First-principles data

formula; space group; theory; volume [Å³/atom]; lab value
LaRu3B2; P6/mmm; LDA; 13; volume = 13.63 Å³/atom (diffraction)
Hf2ZnN; P63/mmc; r2SCAN; 16; -
TaW7; Im-3m; r2SCAN+rVV10; 16; -
CaCo2Ga3; Cmcm; r2SCAN; 16; -
Ca5O6Zn; P4/mmm; r2SCAN; 13; -
Ho6Cu2Al; Immm; r2SCAN; 25; -
C7RuSi4V20; Cmm2; r2SCAN; 11; -
Al2S3; Cc; r2SCAN; 22; -